DFT results

* rutile manganese(II) fluoride (P4₂/mnm): optB86b-vdW volume 13 Å^3/atom [experiment: volume 13.11 Å³/atom (diffraction)]
* cesium hydroxide (Cmc2₁): BEEF-vdW volume 23 Å^3/atom
* LiAlSi2O6 (C2/c): LDA volume 10 Å^3/atom [experiment: volume 9.71 Å³/atom (54 K, diffraction)]
* BaGd2CuO5 (Pnma): PBE0 volume 14 Å^3/atom [experiment: volume 14.16 Å³/atom (diffraction)]
* Na2Ti2Sb2O (I4/mmm): LDA volume 19 Å^3/atom [experiment: volume 20.40 Å³/atom (diffraction)]
* RbSb (P2₁2₁2₁): MS2 volume 43 Å^3/atom [experiment: volume 42.17 Å³/atom (diffraction)]
* Hf₃Ge₂ (P4/mbm): r²SCAN+rVV10 volume 19 Å^3/atom
* L21 Ni₂TiGa: rev-vdW-DF2 volume 13 Å^3/atom [experiment: volume 12.71 Å³/atom (diffraction)]
* X2-yttrium orthosilicate: HSEsol volume 13 Å^3/atom [experiment: volume 13.32 Å³/atom (diffraction)]
* NaCeP₂Se₆ (P2₁/c): BEEF-vdW volume 27 Å^3/atom [experiment: volume 25.52 Å³/atom (293 K, diffraction)]
* A15 Mo₃Ga: BLYP volume 16 Å^3/atom [experiment: volume 15.11 Å³/atom (300 K, diffraction)]
* avicennite (thallium(III) oxide): optB86b-vdW volume 15 Å^3/atom [experiment: volume 14.61 Å³/atom (diffraction)]
* rock salt ytterbium monosulfide (Fm3̄m): LAK volume 22 Å^3/atom [experiment: volume 22.87 Å³/atom (diffraction)]
* NaCl-type cesium fluoride: r²SCAN+rVV10 volume 26 Å^3/atom [experiment: volume 27.11 Å³/atom (diffraction)]
* corundum-type rhodium(III) oxide: rev-vdW-DF2 volume 11 Å^3/atom
* beryllium (P6₃/mmc): revPBE+D3 volume 7 Å^3/atom [experiment: volume 8.11 Å³/atom (diffraction)]